Calculated properties

ZrV2 in P6/mmm was studied in PBEsol, where its density ρ equals 6.576 g/cm³, its average nearest-neighbour interatomic distance equals 2.658 Å, its lattice parameter along the a axis equals 4.541 Å, its length of lattice vector c equals 2.730 Å and its avg. NN distance at the Zr site (14 neighbors) equals 2.924 Å. When ZrV2 (Fd-3m) is measured, the density is 6.4 g/cm³.
Within PBEsol, La4SbSe2S in Fmmm is found to have a theoretical VBM–CBM gap of 0.00 eV.
Within r²SCAN, Zr4CoSi4 in C2/m is found to have a density ρ of 5.957 g/cm³, an average nearest-neighbour interatomic distance of 2.520 Å, a lattice parameter along the a axis of 9.852 Å, a b of 3.727 Å, a length of lattice vector c of 8.586 Å and a β (conventional cell) of 108.5 °.
Within PET-MAD-S 1.6 (machine-learned potential), WGaF6 in F-43m is found to have a C11 of 6.48 GPa, a C12 of 10.04 GPa and a C44 of -5.53 GPa.
PbCd3S3Se in R3m (at 6 GPa) was studied in HSE06, where its theoretical direct band gap equals 2.039 eV.
BaCu2O2 in I41/amd was studied in r²SCAN+D4, where its theoretical VBM–CBM gap equals 1.65 eV.
Within r²SCAN, Zr2TiAg3 in P4/mmm (on the lattice of Zr2TiZn3) is found to have an average nearest-neighbour interatomic distance of 2.795 Å and a first-shell ⟨d⟩ at the Ag site of 2.958 Å.
Within r²SCAN+D3(BJ)-ATM, Sr2Zr3O8 in C2/m (at 8 GPa) is found to have a me* of 1.22 mₑ.
Sr2Pd2Al in Fdd2 was studied in PBEsol, where its heat of formation equals -0.64 eV/atom.
Ti4O4TeS3 in I4mm (on the lattice of Zr4O4TeS3) was studied in r²SCAN+D3(BJ), where its hole effective mass (harmonic mean over directions) equals 0.836 mₑ and its optical transition energy (median) equals 2.539 eV.
Ga4SeS3 in Pm was studied in rev-vdW-DF2, where its relative energy E_rel (reference: Cm ordering) equals -0.072 meV per atom.
Within PBEsol, Ca2MgTl4Al2 in P-1 (P-1 order with 67% unlike pairs) is found to have a heat of formation of -0.17 eV/atom.
strontium pyrotantalate in C2/m was studied in PBEsol, where its theoretical VBM–CBM gap equals 4.42 eV. Experimentally, Sr2Ta2O7 (Cmcm) has a band gap of 4.6 eV (powder).
IrNiSi in P4/nmm was studied in PBEsol, where its electronic DOS in a window of about ±0.2 eV centered on the Fermi energy equals 0.782 states/eV per atom, its Voigt–Reuss–Hill shear modulus equals 75.65 GPa, its E_Hill equals 207.1 GPa, its C11 equals 319.6 GPa, its C12 equals 235.1 GPa and its C13 equals 211.4 GPa.
silver pyrosilicate in P2/c (-1.5% uniaxial strain along [010]) was studied in PBEsol, where its optical transition energy (median) equals 4.452 eV, its strain-induced change in total energy equals 0.689 meV per atom and its axial stress under uniaxial loading (tensile positive) equals -0.949 GPa.
Within LDA (VWN), niobium dioxide in I41/amd (remark: doubtful: it includes the strain energy of another functional's geometry) is found to have an energy relative to the I41/a phase of 16.31 meV per atom.
Within PBEsol, RuAlO4 in P21/c is found to have an electronic DOS in a window of about ±0.4 eV centered on the Fermi energy of 0.561 states/eV per atom, a spin polarisation of the electronic states near the Fermi level of -17.68 % and a largest local magnetic moment (spin contribution) of 0.472 μ_B.
CoNiCuAl2 in P3m1 was studied in EAM (force field), where its atomic volume equals 14.9 Å³/atom.
RbLiSnF6 in P312 was studied in PET-MAD-S 1.6 (machine-learned potential) (remark: without LO-TO splitting), where its highest optical phonon frequency at Γ equals 559 1/cm.
Within PBEsol, TlAlPo2 in I4/mcm (+3% biaxial strain in the (001) plane) is found to have a reflectivity R(λ = 589 nm) of 49.28 %, an index of refraction n for 589 nm light of 5.003, an extinction coefficient at 589 nm of 1.849, an index of refraction n for 193 nm light of 0.892 and an extinction coefficient at 193 nm of 2.122.
Within HSE06, Al3BAs3Sb in Amm2 (-2% uniaxial strain along [001]) is found to have a theoretical direct band gap of 1.418 eV, a strain-induced change in total energy of 2.637 meV per atom and an axial stress under uniaxial loading (tensile positive) of -1.894 GPa.
Within TM, Pt4Cd3Al in I4/mmm is found to have an electronic DOS in a window of about ±0.2 eV centered on the Fermi energy of 0.250 states/eV per atom.
Y4Ag2InGa in R-3m was studied in LDA, where its electronic DOS in a window of about ±0.2 eV centered on the Fermi energy equals 0.868 states/eV per atom.
Within BEEF-vdW, NbCoAl5 in P4/mmm is found to have a theoretical VBM–CBM gap of 0.00 eV.
Within r²SCAN, ScPt2Cd in P4/mmm is found to have an electronic DOS in a window of about ±0.2 eV centered on the Fermi energy of 0.522 states/eV per atom, an average vF of 4.706 10⁵ m/s, a Poisson's ratio (Hill) of 0.369, a polycrystalline longitudinal sound velocity of 4.041 km s⁻¹, an isotropic aggregate VS of 1.839 km s⁻¹ and a Debye characteristic temperature from elastic data of 239.2 K.
Within SevenNet-l3i5 (machine-learned potential), Fe4Ni2GaPb in P-4m2 is found to have a C44 of 63.96 GPa, a Poisson's ratio (Hill) of 0.384, a polycrystalline longitudinal sound velocity of 4.147 km s⁻¹, an isotropic aggregate VS of 1.800 km s⁻¹ and a Debye characteristic temperature from elastic data of 257.1 K.
CaAuAs in P-6m2 (-2.4% uniaxial strain along [1-100]) was studied in r²SCAN, where its lattice parameter along the a axis equals 4.299 Å, its length of lattice vector c equals 4.163 Å, its density ρ equals 7.633 g/cm³, its average nearest-neighbour interatomic distance equals 2.735 Å, its minimum distance from Au to its nearest neighbors equals 2.505 Å and its maximum first-shell bond length around gold equals 2.508 Å.
Zr2N2Te in P-3m1 was studied in PET-OMAD-S (machine-learned potential), where its bulk modulus K equals 135 GPa.
Within PET-OMAD-S (machine-learned potential), YPd2Zn3 in P6/mmm is found to have a Voigt–Reuss–Hill shear modulus of 49.66 GPa, an E_Hill of 130.4 GPa, a C11 of 171.7 GPa, a C12 of 76.83 GPa, a C13 of 85.71 GPa and a C33 of 212.8 GPa.
PbZn3SeTe3 in Amm2 (on the lattice of HgZn3SeTe3) was studied in LDA, where its theoretical VBM–CBM gap equals 0.00 eV.
Within HSE06+D3, Br in Fmmm is found to have an atomic volume of 39.9 Å³/atom. As measured, Br (Cmce) has a volume of 31.89 Å³/atom (5 K, diffraction).
zinc diarsenide in I4122 was studied in RPA@r²SCAN, where its energy relative to the P-3m1 phase equals -266.2 meV per atom.